First-principles data

B1WC predicts that a neutral N vacancy (site 4 of 4) in SiGe3N4O2 in P1 (30-atom cell) has a calculated largest E_g near the Fermi energy of 1.724 eV, a calculated energy gap between occupied and unoccupied states of 1.454 eV, a total magnetic moment per cell of 1 μ_B and a largest atomic spin magnetic moment of 0.244 μ_B.
RS-DDH gives a neutral Cl vacancy defect (Vac_Cl) (4-fold site) in tetragonal potassium magnesium chloride (KMgCl₃) in P4/mbm (40-atom cell) a calculated largest E_g near the Fermi energy of 4.458 eV, a calculated energy gap between occupied and unoccupied states of 2.552 eV, a total magnetic moment per cell of 1 μ_B and a largest atomic spin magnetic moment of 0.060 μ_B.
Measurements on Cu2ZnGeS4 (I-42m) find a band gap of 2.25 eV (stannite, 300 K, direct). rMS-RPBEl gives stannite copper zinc germanium sulfide in I-42m a calculated largest E_g near the Fermi energy of 0.692 eV and a calculated energy gap between occupied and unoccupied states of 0.692 eV.
Experimentally, Ag2HgI4 (I-4) has a band gap of 2.45 eV (nanostructure, diffuse reflectance). GGA-PBEsol gives a substitutional Cd impurity at the Hg site (Cd_Hg) in tetragonal silver mercury iodide (Ag₂HgI₄) in P-42m (16.7% Cd) a calculated largest E_g near the Fermi energy of 1.070 eV and a calculated energy gap between occupied and unoccupied states of 1.070 eV.
Measurements on In2O3 (Ia-3) find an optical gap of 3.75 eV (undoped). DFT-LDA gives Re substituting for In (site 1 of 2) in bixbyite In2O3 in Ia-3 (1 in 16) (remark: doubtful: the moment doesn't fit the electron count, so bands are partly filled on this k-mesh) a calculated largest E_g near the Fermi energy of 1.065 eV and a calculated energy gap between occupied and unoccupied states of 0.000 eV.
DFT-LDA predicts that orthorhombic ordered In₀.₂₅Ga₀.₂₅Al₀.₅N in Amm2 has a calculated largest E_g near the Fermi energy of 1.733 eV and a calculated energy gap between occupied and unoccupied states of 1.733 eV.
r2SCANh predicts that trigonal ordered SnPtS₂.₅Se₁.₅ in P3m1 has a calculated largest E_g near the Fermi energy of 1.085 eV and a calculated energy gap between occupied and unoccupied states of 1.085 eV.
SCAN+rVV10 gives monoclinic Sr₂ScSbO₆ in C2/m a calculated largest E_g near the Fermi energy of 4.340 eV and a calculated energy gap between occupied and unoccupied states of 4.340 eV.
In the lab, AlH3 (R-3c) shows an optical gap of 3.72 eV (powder, UV-vis diffuse reflectance absorption edge). TPSSh predicts that alpha′-alane has a calculated largest E_g near the Fermi energy of 4.448 eV and a calculated energy gap between occupied and unoccupied states of 4.448 eV.
HSE gives Cd substituting for Tl in BaTl2S2 in R-3m (1 in 14) a calculated largest E_g near the Fermi energy of 0.850 eV, a calculated energy gap between occupied and unoccupied states of 0.696 eV, a total magnetic moment per cell of 1 μ_B and a largest atomic spin magnetic moment of 0.140 μ_B.
B3PW91 predicts that a substitutional Te impurity at the I site (Te_I) (next to 2 In, 3 Rb and 1 Tl) in monoclinic Rb₂TlInI₄ in P2/m (1 in 16) has a calculated largest E_g near the Fermi energy of 2.049 eV, a total magnetic moment per cell of 1 μ_B and a largest atomic spin magnetic moment of 0.275 μ_B.
GGA-PBEsol predicts that a substitutional S impurity at the O site (S_O) (4-fold site) in orthorhombic barium carbonate (BaCO₃) in Imm2 (1 in 18) has a calculated largest E_g near the Fermi energy of 3.970 eV and a calculated energy gap between occupied and unoccupied states of 3.970 eV.
r2SCAN+D4 gives a substitutional S impurity at the Se site (S_Se) (4-fold site) in monoclinic Ag₂SiSe₃ in P2₁/c (1 in 12) a calculated largest E_g near the Fermi energy of 1.232 eV and a calculated energy gap between occupied and unoccupied states of 1.232 eV.
HSE gives a substitutional S impurity at the O site (S_O) (6-fold site) in monoclinic Cs₂CaCd₂O₄ in C2/m (1 in 12) a calculated largest E_g near the Fermi energy of 2.623 eV and a calculated energy gap between occupied and unoccupied states of 2.623 eV.
AM05 gives a neutral In vacancy defect (Vac_In) (site 2 of 2) in trigonal ordered Sc₀.₃₇₅In₀.₂₅Al₀.₃₇₅N in P3m1 (48-atom cell) a calculated largest E_g near the Fermi energy of 0.807 eV and a calculated energy gap between occupied and unoccupied states of 0.000 eV.
HISS gives a sheet of CoSb₂O₃Br₂ (remark: not the ground state) a calculated largest E_g near the Fermi energy of 4.135 eV, a calculated energy gap between occupied and unoccupied states of 4.135 eV and a largest atomic spin magnetic moment of 2.651 μ_B.
DD-PBE0 predicts that rhombohedral Ba₂LaTaO₆ in R-3 has a calculated largest E_g near the Fermi energy of 5.767 eV and a calculated energy gap between occupied and unoccupied states of 5.767 eV.
EV93 gives a substitutional Ni impurity at the Zr site (Ni_Zr) in scheelite-type zirconium germanate (1 in 4) a calculated largest E_g near the Fermi energy of 3.253 eV and a calculated energy gap between occupied and unoccupied states of 0.690 eV.
HSE gives a substitutional Se impurity at the I site (Se_I) (site 4 of 4) in monoclinic cesium tetraiodoferrate(III) (CsFeI₄) in P2₁/c (1 in 16) (remark: not the ground state) a calculated largest E_g near the Fermi energy of 0.998 eV, a calculated energy gap between occupied and unoccupied states of 0.998 eV, a total magnetic moment per cell of 19 μ_B and a largest atomic spin magnetic moment of 3.846 μ_B.
HSE gives a substitutional Ru impurity at the Bi site (Ru_Bi) in hexagonal Bi₂Si₃O₉ in P6₃/m (1 in 4) (remark: doubtful) a calculated largest E_g near the Fermi energy of 2.401 eV.
GGA-PBEsol predicts that a substitutional Sr impurity at the Rb site (Sr_Rb) (site 2 of 2) in monoclinic Rb₂ThSnS₄ in P2/m (1 in 8) has a calculated largest E_g near the Fermi energy of 0.938 eV and a calculated energy gap between occupied and unoccupied states of 0.000 eV.
DFT-LDA predicts that a neutral Te vacancy defect (Vac_Te) (site 3 of 4) in rhombohedral MgCd₆Se₃Te₄ in R3m (42-atom cell) has a calculated largest E_g near the Fermi energy of 0.404 eV and a calculated energy gap between occupied and unoccupied states of 0.404 eV.
HSE gives tetragonal tristrontium silicate (Sr₃SiO₅) in P4/ncc a calculated largest E_g near the Fermi energy of 5.497 eV and a calculated energy gap between occupied and unoccupied states of 5.497 eV.
Experimentally, undoped IrP2 (P21/c) has an optical gap of 1.1 eV (300 K, direct). GGA-PBEsol gives a substitutional Sb impurity at the P site (Sb_P) (site 2 of 2) in monoclinic iridium diphosphide (IrP₂) in P2₁/c (12.5% Sb) a calculated largest E_g near the Fermi energy of 0.456 eV and a calculated energy gap between occupied and unoccupied states of 0.456 eV.
WC gives a neutral S vacancy defect (Vac_S) (site 5 of 6) in monoclinic ordered Hg₀.₅Zn₀.₅S in Pm (24-atom cell) a calculated largest E_g near the Fermi energy of 0.561 eV and a calculated energy gap between occupied and unoccupied states of 0.561 eV.
TM gives a substitutional I impurity at the Cl site (I_Cl) in cubic potassium hexachloromanganate(II) (K₄MnCl₆) in Im-3m (1 in 18) a calculated largest E_g near the Fermi energy of 2.312 eV and a calculated energy gap between occupied and unoccupied states of 2.312 eV.
HSE predicts that Sb substituting for Hg in Hg2Zn5Se7 in Imm2 (1 in 4) has a calculated largest E_g near the Fermi energy of 1.078 eV and a calculated energy gap between occupied and unoccupied states of 0.000 eV.
r²SCAN predicts that a substitutional Ti impurity at the Ta site (Ti_Ta) in orthorhombic LaLu₂TaO₇ in Cmcm (1 in 4) (remark: doubtful: the moment doesn't fit the electron count, so bands are partly filled on this k-mesh) has a calculated largest E_g near the Fermi energy of 3.507 eV and a calculated energy gap between occupied and unoccupied states of 0.000 eV.
RS-DDH predicts that tetragonal KTlSe₂ in I4/mcm has a calculated largest E_g near the Fermi energy of 2.041 eV and a calculated energy gap between occupied and unoccupied states of 2.041 eV.
In the lab, CdTe (wurtzite, P63mc) shows a band gap of 1.53 eV (nanostructure, micro-photoluminescence). HSE predicts that wurtzite cadmium telluride in P6₃mc has a calculated largest E_g near the Fermi energy of 1.545 eV and a calculated energy gap between occupied and unoccupied states of 1.545 eV.
GGA-PBEsol gives neutral antisite As on the Sb sublattice (As_Sb) (site 1 of 4) in monoclinic ordered AlAs₀.₃₇₅Sb₀.₆₂₅ in Pm (64-atom cell) a calculated largest E_g near the Fermi energy of 0.809 eV and a calculated energy gap between occupied and unoccupied states of 0.809 eV.
Experiment gives undoped Sc2Se3 (Fddd) a band gap of 2.13 eV. DD-r2SCANH gives a substitutional Ti impurity at the Sc site (Ti_Sc) (site 1 of 2) in monoclinic scandium(III) selenide (Sc₂Se₃) in C2/c (1 in 12) (remark: doubtful) a calculated largest E_g near the Fermi energy of 0.927 eV and a calculated energy gap between occupied and unoccupied states of 0.927 eV.